Compound & Symmetry & Case & Theory & Remark & Result & experimental value \\
\hline
γ-manganese(II) sulfide & P6$_{3}$mc & - & DFT-HSE06 & - & computed energy band gap 3.88 eV & - \\
Na2Sr2PbO5 & C2/m & - & DFT-r2SCAN & - & average volume per atom 15.0 A^3/atom & - \\
LiSi(HF$_{2}$)F$_{4}$ & C2/c & - & DFT-HSE06 & - & computed smallest valence-to-conduction band separation at the same k-point 10.09 eV & - \\
CsTl(NO3)2 & R3m & - & r²SCAN with spin-orbit coupling & - & E$_{g}$ (r2SCAN+SOC) 3.53 eV & - \\
BiCl (bismuth monochloride) & C2/m & - & r²SCAN+D4 & - & average volume per atom 31.8 A^3/atom & - \\
ScTiNi$_{2}$P$_{2}$ & P2$_{1}$/m & - & DFT-r2SCAN & the magnetic order is undecided & largest local moment 0.35 μB; magnetic polarization J 0.11 T; absolute value of the spin polarization at E$_{F}$ 7 %; energy gain of the FM state over the most stable alternative spin configuration 1 meV per magnetic atom & - \\
NaBO2 & P21/c & - & DFT-r2SCAN & - & maximum phonon frequency ω$_{max}$ at the Gamma point (no NAC) 1465 1/cm; Raman shift of the most intense line above 50 cm⁻¹ 1465 1/cm; Raman scattering efficiency of the strongest peak above 50 cm⁻¹ 12.5 10⁻⁹ per cm and steradian; combined scattering efficiency of all Raman peaks above 50 cm⁻¹ (longitudinal optical phonons omitted) 37.8 10⁻⁹ per cm and steradian; integrated intensity of the strongest Raman peak relative to the total above 50 cm⁻¹ (LO modes excluded) 33 % & - \\
NbBeB & P$\bar{6}$m2 & - & DFT-r2SCAN & - & average volume per atom 10.1 A^3/atom & - \\
Ti$_{4}$Ag$_{7}$Ga$_{5}$ & P4/mmm & - & r²SCAN+rVV10 & - & mass density 8.40 g/cm^3; energy of cohesion 3.83 eV/atom; density of states at the Fermi level 0.439 per eV per atom & - \\
GaGe$_{2}$P & R3m & - & DFT-HSE06 & - & computed smallest valence-to-conduction band separation at the same k-point 1.33 eV; mass density 4.71 g/cm^3; formation energy ΔE$_{cp}$ relative to the most competing phases 50 meV per atom & - \\
RaAsS$_{3}$ & P2$_{1}$/c & - & r²SCAN+rVV10 & - & average volume per atom 28.4 A^3/atom & - \\
CuZnAl & P$\bar{3}$m1 & - & DFT-r2SCAN & - & formation energy per atom -0.03 eV/atom & - \\
LiYPd$_{2}$As$_{2}$ & P$\bar{3}$m1 & - & DFT-r2SCAN & - & intraband plasma energy at the r2SCAN level 5.04 eV; line resistivity at 8 nm linewidth and 300 K (square cross-section, r2SCAN) 43.4 uOhm cm; r2SCAN electron-phonon resistivity at 77 K in the Ziman approximation 6.14 uOhm cm; phonon-limited TCR at 300 K 0.35 % per K; r2SCAN Drude scattering time τ at 300 K 6.2 fs; resistivity anisotropy ρ$_{max}$/ρ$_{min}$ (r2SCAN) 1.16 & - \\
Cr2Se3 & C2/m & - & r²SCAN+rVV10 & - & average volume per atom 20.4 A^3/atom & Cr2Se3 (R-3): volume 19.49 Å³/atom (diffraction) \\
Y$_{2}$Cu & Pnma & - & DFT-r2SCAN & - & average volume per atom 24.8 A^3/atom & - \\
ThRuAu & P4/nmm & - & DFT-PBE & - & formation energy per atom -0.44 eV/atom & - \\
Li$_{2}$WO$_{4}$ (lithium tungsten oxide) & I$\bar{4}$ & - & DFT-r2SCAN & - & formation energy per atom -2.35 eV/atom & Li2WO4 (R-3): formation enthalpy -1603 kJ/mol \\
LiAsF$_{6}$ (lithium hexafluoroarsenate) & R$\bar{3}$ & - & r²SCAN, of the electrons alone, at long wavelengths & - & double refraction 0.000; refractive index n 1.428 & - \\
Ca2ThAs2Br2 & R-3m & - & r²SCAN+rVV10 & - & computed energy band gap 1.34 eV & - \\
Cs4AuSb & Cmcm & - & DFT-r2SCAN & - & average volume per atom 47.2 A^3/atom & - \\
Lu$_{5}$YNiCu$_{3}$ & Cm & - & DFT-r2SCAN & - & net magnetization 0.11 Bohr magnetons per atom & - \\
MgAl$_{2}$S$_{4}$ (magnesium thioaluminate) & P6$_{3}$mc & - & r²SCAN+rVV10 & - & mass density 2.39 g/cm^3; formation energy ΔE$_{cp}$ relative to the most competing phases 37 meV per atom; energy of cohesion 4.46 eV/atom & - \\
RbCu$_{3}$S$_{2}$ & C2/m & - & DFT-HSE06 & - & computed smallest valence-to-conduction band separation at the same k-point 1.57 eV; mass density 4.90 g/cm^3; formation energy ΔE$_{cp}$ relative to the most competing phases 65 meV per atom & - \\
Na5LiBi2 & Pmm2 & temperature: 300 & PET-OMAD, anharmonic (SCPH) (on a structure that the potential relaxed and DFT didn't) & - & static ω$_{min}$ in the supercell (SCPH, ML potential, T = 300 K) -42 1/cm; static-limit frequency of the lowest-lying mode that doubles the unit cell, from SCPH at 300 K with a machine-learned force field -42 1/cm; lowest static optical phonon frequency at Γ, if that mode is polar (SCPH, ML potential, 300 K) 48 1/cm; SCPH anharmonicity score at 300 K computed with a machine-learned interatomic potential 0.45 & - \\
Li2O2 & Pmmn & - & r²SCAN, of the electrons alone, at long wavelengths & - & refractive index n 1.656; double refraction 0.312 & - \\
BaNbO$_{2}$N & P3$_{1}$ & - & DFT-HSE06 & - & computed energy band gap 2.83 eV & BaNbO2N (perovskite, Pm-3m): band gap 1.7 eV \\
ScNi$_{4}$B & P6/mmm & - & DFT-r2SCAN & - & formation energy per atom -0.45 eV/atom & - \\
PbAl$_{2}$S$_{4}$ & Cccm & - & r²SCAN, of the electrons alone, at long wavelengths & - & refractive index n 2.437; double refraction 0.151 & - \\
Pb$_{2}$(NO$_{3}$)F$_{3}$ & Cm & - & DFT-HSE06 & - & computed smallest valence-to-conduction band separation at the same k-point 4.46 eV & - \\
Ac3GaO6 & P21/c & - & DFT-r2SCAN & - & mass density 8.92 g/cm^3; formation energy ΔE$_{cp}$ relative to the most competing phases 189 meV per atom; energy of cohesion 6.15 eV/atom & - \\
Na7TaAs4 & P-43m & - & r²SCAN+rVV10 & - & mass density 3.51 g/cm^3; formation energy ΔE$_{cp}$ relative to the most competing phases 71 meV per atom; energy of cohesion 2.93 eV/atom & - \\
BaBC3N3 & R-3c & - & DFT-r2SCAN & - & average volume per atom 15.6 A^3/atom & - \\